Simulation summary

| Formula | Symmetry | Case | Theory | Result | experiment |
|---|---|---|---|---|---|
| tetragonal Cs3Na(O2)4 | I-42m | - | r2SCAN+rVV10 | net magnetic moment μ 0.00 μ_B/atom | - |
| orthorhombic CaLaCd4 | Imm2 | - | DFT-r2SCAN | shear modulus 20 GPa; tensile modulus 54 GPa | - |
| orthorhombic SrNdNi2Ge4(1 1 3) slab | Amm2 | without spin polarization | DFT-r2SCAN | surface formation energy 1.03 J/m² | - |
| B6As | R-3m | - | DFT-r2SCAN | E_f -0.21 eV/atom | - |
| Sr6YGa(BO3)6 | R-3 | - | DFT-r2SCAN | high-frequency dielectric constant ε∞ (r2SCAN) 3.06 | - |
| tetragonal MgZn4O5 | I4/m | - | G0W0 from r2SCAN | calculated G0W0 band gap 3.55 eV | Mg0.2Zn0.8O (wurtzite, P63mc): band gap = 3.58 eV (film, 300 K, UV-Vis transmittance and reflectance) |
| Ge3Se4 | P212121 | - | r2SCAN+rVV10 | volume per atom 25.9 A^3/atom | - |
| orthorhombic rubidium metavanadate | Pbcm | - | G0W0 with spin-orbit coupling | calculated band-gap energy 5.64 eV | band gap = 3.1 eV (powder, 295 K, diffuse reflectance) |
| triclinic Li8Ta7WO24 | P1 | - | DFT-r2SCAN | calculated band-gap energy 0.66 eV | - |
| LaSi2P6 | Cmc21 | - | r2SCAN+rVV10 | mass density 3.39 g/cc; E_compound − E_competing phases -18 meV atom⁻¹; atomization energy per atom 4.48 eV/atom | - |
| spinel cobalt chromite(1 0 0) slab | - | - | r2SCAN+U | adsorption energy E_ads of H2O on a surface metal or metalloid cation -1.67 eV; adsorption energy E_ads of CO on a surface metal or metalloid cation -0.87 eV | - |
| tetragonal ScMnPt2 | P4/mmm | neutral V_Pt | DFT-r2SCAN | net magnetic moment of the vacancy supercell relative to the pristine supercell 0.00 μ_B | - |